DFT results

Task: estimate the HSEsol result for orthorhombic NiSO<sub>4</sub> [No. 63].
Answer: formation energy per atom -1.57 eV/atom
In experiments on it, the formation enthalpy is -213 kcal/mol (298 K, dissociation pressure).

Task: estimate the optB88-vdW result for rock salt EuTe [No. 225].
Answer: formation energy per atom -1.76 eV/atom
In experiments on it, the formation enthalpy is -389.9 kJ/mol (rock-salt, 298 K).

Task: estimate the optB88-vdW result for hexagonal Ni<sub>2</sub>P [No. 189].
Answer: formation energy per atom -0.43 eV/atom
When it is measured, the formation enthalpy is -44 kcal/mol (298 K).

Task: estimate the MS2 result for tetragonal Ni<sub>3</sub>P [No. 82].
Answer: formation energy per atom -0.34 eV/atom
As measured, it has a formation enthalpy of -210 kJ/mol, or -0.54 eV/atom (298 K, thermochemical tables).

Q: What does r2SCAN-L give for monoclinic K<sub>3</sub>Nb<sub>2</sub>AsSe<sub>11</sub> [No. 9]?
A: The formation energy per atom is -0.83 eV/atom.

Q: What does PBE0 give for tetragonal CsInCl<sub>3</sub> [No. 87]?
A: The formation energy per atom is -1.60 eV/atom.

Q: What does r2SCAN give for zinc blende ZnS [No. 216]?
A: The formation energy per atom is -0.98 eV/atom.
Experimentally, ZnS (F-43m) has a formation enthalpy of -206 kJ/mol, or -1.068 eV/atom (zincblende, 298.15 K).

Q: What does PBE+D3 give for orthorhombic RbC<sub>8</sub> [No. 70]?
A: The formation energy per atom is -0.02 eV/atom.
As measured, it has a formation enthalpy of -48.5 kJ/mol (from graphite and excess metal).

Task: estimate the optB86b-vdW result for rock salt LiI.
Answer: formation energy per atom -1.25 eV/atom
Experimentally, LiI (Fm-3m) has a formation enthalpy of -64.8 kcal/mol (single crystal, 298 K).

Q: What does rev-vdW-DF2 give for cubic Pd<sub>2</sub>ZrGa [No. 225]?
A: The formation energy per atom is -0.73 eV/atom.

Q: What does r2SCAN0 give for cubic PrFe<sub>4</sub>P<sub>12</sub> [No. 204]?
A: The formation energy per atom is -0.33 eV/atom.

Q: What does BLYP give for orthorhombic FeTe<sub>2</sub>?
A: The formation energy per atom is -0.04 eV/atom.
In the lab, it shows a formation enthalpy of -17.2 kcal/mol (298 K).

Q: What does r2SCAN+D4 give for ThSi [Pnma]?
A: The formation energy per atom is -0.73 eV/atom.
Measurements on it find a formation enthalpy of -128 kJ/mol, or -0.6633 eV/atom (orthorhombic, 298 K).

Q: What does HSE06 give for W5Si3-type V<sub>5</sub>Si<sub>3</sub>?
A: The formation energy per atom is -0.67 eV/atom.
As measured, it has a formation enthalpy of -472 kJ/mol (give or take 0.021).

Task: estimate the RPBE result for rock-salt TiC [Fm-3m].
Answer: formation energy per atom -0.78 eV/atom
In the lab, it shows a formation enthalpy of -43.85 kcal/mol, or -0.9508 eV/atom (298 K).

Q: What does PBE0 give for TlGaTe2 [I4/mcm]?
A: The formation energy per atom is -0.48 eV/atom.